Calculated properties

Within DFT (r2SCAN), TiSi₃O₈ (No. 42) (cell parameters taken from GeSi₃O₈) is found to have a harmonic average of the effective mass of holes over crystal directions of 1.581 m_e.
Within DFT (PBEsol), the tungsten phosphide WP₂ (No. 36) (shear strain of +2.4% between the [010] and [001] directions) is found to have a density of states N(E) averaged over approximately EF ± 0.2 eV of 0.182 states/eV per atom, an energy difference ΔE with respect to the unstrained lattice of 4.265 meV per atom and a tangential stress of 3.919 GPa.
Within vdW-DF-cx, intermetallic Ag₂Cd (No. 139) is found to have an atomic volume of 17.9 A^3/atom.
B₆AlSb₇ (No. 146) was studied in SevenNet-l3i5 (machine-learned potential), where its ΔEf equals 0.34 eV per atom.
Within PET-MAD-S 1.6 (machine-learned potential), SiGe (P3m1) (at 1 GPa) (remark: without LO-TO splitting) is found to have a highest phonon wavenumber at q = 0 (without LO–TO splitting) of 492 cm⁻¹. Measurements on Si0.5Ge0.5 (diamond-type random alloy, Fd-3m) find a highest zone-centre phonon of 490 cm⁻¹ (film, 300 K, Raman scattering).
Si₆Ge₅Sn (No. 8) (shear strain of +4.5% between the [010] and [100] directions) was studied in GFN1-xTB (tight binding) (remark: doubtful: the gap is so narrow that the bands may be crossed or inverted), where its computed Eg equals 0.08 eV.
AlInPAs (No. 25) (at 1 GPa) was studied in GW (G0W0 from LDA), where its computed min. direct gap equals 1.336 eV.
Within DFT (PBEsol), intermetallic LaNi₄Ga (No. 187) is found to have a density of states N(E) averaged over approximately EF ± 0.2 eV of 0.613 states/eV per atom.
Within GW (G0W0 from PBE), Ca3AsSb (Pmm2) (+1% biaxial strain in the (001) plane) is found to have a computed Eg of 1.55 eV.
Within PBE+U, GdAg3Ga6Al (R-3c) is found to have a highest spin magnetic moment among all atomic sites of 6.940 Bohr magnetons.
Within DFT-LDA, Ga₄Se₃S (No. 156) is found to have a ΔEf of -0.58 eV per atom.
AsPSe₃ (No. 12) was studied in optB88-vdW, where its computed Eg equals 0.38 eV.